Calculations on SrYB2O6 (#148) with WC yield a lowest zone-centre optic mode frequency (negative when imaginary) of 94.94 1/cm. Calculations on nickel carbodiimide (P-6m2) with DFT (PBEsol) yield a largest atomic spin magnetic moment of 1.033 μB. With DFT (PBEsol), we obtain for Rb<sub>2</sub>LiRhBr<sub>6</sub> (P-3m1) (+3% uniaxial strain along [11-20]) (remark: without LO-TO splitting) a top zone-centre optical mode of 290 1/cm. With PET-OMat-S (machine-learned potential), we obtain for Ti<sub>4</sub>MoWAl<sub>6</sub> (C2/m) a lowest zone-centre optic mode frequency (negative when imaginary) of 112.7 1/cm. With PET-MAD-S 1.6 (machine-learned potential), we obtain for ZrPtGa (P6<sub>3</sub>/mmc) a lowest zone-centre optic mode frequency (negative when imaginary) of -58.35 1/cm. Calculations on Cs<sub>2</sub>SCl<sub>6</sub> (Fm-3m) with WC yield a direction-averaged hole mass m<sub>h</sub> (harmonic mean) of 2.528 m_0, a G<sub>Hill</sub> of 6.34 GPa, a Young's modulus (Voigt–Reuss–Hill average) of 15.85 GPa, a stiffness matrix element C11 of 17.49 GPa and a stiffness matrix element C12 of 7.16 GPa. Calculations on ScGa<sub>3</sub>Al<sub>2</sub> (P-3m1) with hybrid DFT (HSE06) yield a theoretical E<sub>gap</sub> of 0.00 eV. Measurements on unstrained MgTe (F-43m) find a band gap of 3.5 eV (quoted in the Experimental column of Table 1). Calculations on zincblende magnesium telluride (-2% uniaxial strain along [110]) with DSH yield a theoretical lowest direct bandgap of 3.647 eV. In experiments on Sr2AlTaO6 (Fm-3m), the static permittivity is 12. With DFT (r2SCAN), we obtain for double perovskite strontium aluminum tantalate (Fm-3m) a static k value of 23.2. With hybrid DFT (HSE06), we obtain for Ag2PbGeCl6 (R3) a theoretical lowest direct bandgap of 4.402 eV. With DFT (PBEsol), we obtain for Ba4SnGe3O12 (P1) a volume per atom of 17.0 Å3/atom. Calculations on VMoSSe3 (P3m1) (on the lattice of NbMoSSe3) with PBEsol+SOC yield a DOS within ~0.2 eV of E<sub>F</sub> of 0.235 states/eV per atom, a largest atomic spin magnetic moment of 0.879 μB and a largest orbital moment magnitude on any atom of 0.000 μB. Calculations on LiBaTlSb2 (I-4m2) with MACE-MPA-0 (machine-learned potential) yield a lowest zone-centre optic mode frequency (negative when imaginary) of 36.80 1/cm. Calculations on Hf<sub>2</sub>Mn<sub>3</sub>Fe (R-3m) (+2% uniaxial strain along [0001]) with DFT (r2SCAN) yield a DOS within ~0.2 eV of E<sub>F</sub> of 0.694 states/eV per atom, a spin polarization ratio near the Fermi energy of 61.20 % and a largest atomic spin magnetic moment of 1.978 μB. Calculations on CdTiTeO<sub>6</sub> (P312) with HSE06+BSE yield an E<sub>b</sub> (lowest direct exciton) of 0.851 eV, a lowest dipole-allowed exciton energy of 3.495 eV and a n(589 nm) with excitonic effects of 2.203. Calculations on Cu2Zn4GeSi (P-6m2) with DFT (r2SCAN) yield a crystallographic density D<sub>x</sub> of 6.920 g/cm3, a mean NN distance of 2.487 angstrom, an a of 4.105 angstrom, a c-axis lattice parameter of 8.046 angstrom and a mean distance d<sub>avg</sub> of the 11 nearest atoms from the Cu site of 2.627 angstrom.